Calculated properties

Ga3AlP4 (Cm) by PBEsol → harmonic mean of the directional hole effective masses 0.238 mₑ
GaAlCs₂S₄ (C2, No. 5), +2.4% (001) biaxial strain by rev-vdW-DF2 (remark: doubtful) → harmonic mean of the directional hole effective masses 2.554 mₑ
8H-zinc sulfide, +0.8% (0001) biaxial strain by LDA → computed electronic band gap 2.13 eV [expt.: unstrained ZnS (8H, P63mc): band gap 3.83 eV]
cadmium telluride (CdTe), at p = 1 GPa by PBE → volume per atom 35.0 A^3/atom [expt.: CdTe (F-43m) at ambient pressure: volume 34.01 Å³/atom (diffraction)]
NiCo₃Si₈ (Pm-3m, No. 221) by PBEsol → Voigt–Reuss–Hill shear modulus 78.83 GPa, Young's modulus (Voigt–Reuss–Hill average) 207.7 GPa, second-order elastic constant C11 253.4 GPa, second-order elastic constant C12 157.9 GPa, second-order elastic constant C44 110.3 GPa
RuNi (R-3m), +0.8% biaxial strain in the (0001) plane by LDA (remark: doubtful) → lattice strain perpendicular to the (0001) planes -0.466 %
NiRu₃ (Cmc2₁, No. 36), uniaxially strained by -3% along [001] by PBE → a-axis lattice constant 8.550 Å, unit-cell parameter b 5.379 Å, cell length c 4.511 Å, ρ_calc 11.59 g/cc, average nearest-neighbor distance ⟨d_NN⟩ 2.608 Å, minimum first-shell coordination distance d_min of Ni 2.606 Å
triiron silicide (Fe₃Si) (Pm-3m, No. 221) by LDA → volume per atom 10.4 A^3/atom [expt.: Fe3Si (Fm-3m): volume 11.34 Å³/atom (diffraction)]
sodium iridate (Na₂IrO₃) (C2/m, No. 12), -1.5% (001) biaxial strain by PBE → a-axis lattice constant 5.457 Å, unit-cell parameter b 9.427 Å, cell length c 5.688 Å, ρ_calc 6.872 g/cc, average nearest-neighbor distance ⟨d_NN⟩ 2.134 Å, minimum first-shell coordination distance d_min of Na 2.280 Å [expt.: Na2IrO3 (monoclinic honeycomb, C2/m): a = 5.427, b = 9.395, c = 5.614 Å (single crystal, x-ray diffraction, on the paper's own axes)]
Zr₂HfS₆ (P-3m1, No. 164) by PET-MAD-S 1.6+D3(BJ) (machine-learned potential) → bulk modulus B_0 38 GPa
V2SeTe3 (P3m1), on the lattice of Mo2SeTe3 by PBE+D3(BJ) → average nearest-neighbor distance ⟨d_NN⟩ 2.615 Å, mean V-site bond distance (CN = 6) 2.634 Å
NbZr₂Sr₃O₉ (P-3m1, No. 164), uniaxially strained by +0.75% along [11-20] by PBEsol → density of states within about 0.4 eV of the Fermi energy 0.194 states/eV per atom
potassium niobate (KNbO₃) (Pm-3m, No. 221), -1% (001) biaxial strain by PBEsol → volume per atom 12.5 A^3/atom [expt.: unstrained KNbO3 (P4mm): volume 12.98 Å³/atom (diffraction)]
Cu₂Nb (P6₄22, No. 181) by PBE → a-axis lattice constant 4.608 Å, cell length c 7.024 Å, ρ_calc 8.486 g/cc, average nearest-neighbor distance ⟨d_NN⟩ 2.594 Å, minimum first-shell coordination distance d_min of Nb 2.638 Å, maximum distance from Nb to its first-shell neighbors 2.704 Å
Ge₂SSe, two-dimensional (2D) nanosheet, +4% uniaxial strain along the shortest lattice vector, other dimensions fixed by PBEsol (remark: without LO-TO splitting) → highest-frequency Γ mode without LO–TO splitting 321 cm^-1
α-cadmium diphosphide by PET-MAD-S 1.6 (machine-learned potential) → enthalpy of formation -0.20 eV atom⁻¹
HgBaAs (P6₃/mmc, No. 194) by SCAN → density of states within about 0.2 eV of the Fermi energy 0.496 states/eV per atom
Na7AgB4O10 (P1) by PBE+D3 (remark: doubtful) → harmonic mean of the directional hole effective masses 8.362 mₑ
ZnCd3O4 (I4mm) by rVV10 → ρ_calc 7.040 g/cc, average nearest-neighbor distance ⟨d_NN⟩ 2.127 Å, a-axis lattice constant 5.867 Å, cell length c 6.395 Å, mean Zn-site bond distance (CN = 4) 2.010 Å
HfGeSi₂O₈ (I-4m2, No. 119), +1% (110) biaxial strain by SevenNet-0 (machine-learned potential) → volume per atom 10.5 A^3/atom
rhombohedral barium titanate, -3% (0001) biaxial strain by WC → volume per atom 12.2 A^3/atom [expt.: unstrained BaTiO3 (R3m): volume 12.85 Å³/atom (diffraction)]
manganese sulfide (MnS) (P6₃mc, No. 186), at p = 2 GPa by LDA (remark: doubtful) → density of states within about 0.2 eV of the Fermi energy 0.754 states/eV per atom, Fermi-surface average of v_F 2.559 10⁵ m/s
alpha-tin selenide (Pnma, No. 62) by rev-vdW-DF2 → a-axis lattice constant 11.71 Å, unit-cell parameter b 4.208 Å, cell length c 4.439 Å, ρ_calc 6.000 g/cc, average nearest-neighbor distance ⟨d_NN⟩ 2.777 Å, minimum first-shell coordination distance d_min of Sn 2.777 Å [expt.: a = 11.5, b = 4.15, c = 4.44 Å (orthorhombic GeS-type layered (gamma phase), ceramic, 300 K, Pnma setting, powder XRD, on the paper's own axes), density 6.174 g/cm³ (orthorhombic)]
BaGeSi3O9 (P-6c2) by MACE-MPA-0 (machine-learned potential) → softest optical mode frequency at q = 0 (negative if unstable) 64.55 cm^-1